| formula | symmetry | system | theory | remark | result | lab value |
|---|---|---|---|---|---|---|
| ordered Sn₂HgS₁.₅Te₁.₅ | Pm, monoclinic | under 2 GPa | GGA-PBEsol | - | volume 27.5 Å³ per atom | - |
| TaVS₄ | C2/m, monoclinic | - | rVV10 | - | theoretical band gap Eg 0.00 eV | - |
| Cs₂ScI₅ | P4/mmm, tetragonal | +1.5% axial strain along [001] at fixed cross-section | HSE06 hybrid DFT | - | theoretical Eg (direct) 3.146 eV; strain energy Es 0.979 meV/atom; applied uniaxial stress (σ > 0 for tension) 0.411 GPa | - |
| CaPtP₆ | C2/m, monoclinic | - | GGA-PBEsol | - | formation enthalpy -0.44 eV per atom | - |
| TaCo₂Ni | I4̄m2, tetragonal | - | SOGGA | - | density of states within about 0.2 eV of the Fermi energy 0.854 states/eV per atom; average vF 2.274 10⁵ m/s; spin polarization around the Fermi energy -49.97 %; maximum site-projected spin moment 0.961 Bohr magnetons | - |
| half-Heusler TiPtGe | F4̄3m, cubic | +2.4% biaxial strain in (110), no Poisson relaxation | GGA-PBEsol | - | reciprocal of the direction-averaged inverse hole effective mass 0.627 m₀; strain energy Es 21.16 meV/atom; half-trace of the in-plane stress tensor (compression negative) 8.207 GPa | - |
| Heusler TiCo2Al | Fm-3m | +2% uniaxial strain along [001] | r2SCAN meta-GGA | - | density of states within about 0.2 eV of the Fermi energy 0.300 states/eV per atom; average vF 4.289 10⁵ m/s; spin polarization around the Fermi energy 98.57 %; maximum site-projected spin moment 0.825 Bohr magnetons; strain energy Es 3.442 meV/atom; applied uniaxial stress (σ > 0 for tension) 4.470 GPa | unstrained TiCo2Al (Fm-3m): ordered moment 0.35 μB (for Co) |
| Nb₂RuIrO₈ | Imm2, orthorhombic | - | HSE06 hybrid DFT | doubtful: it includes the strain energy of another functional's geometry | formation enthalpy -2.00 eV per atom | - |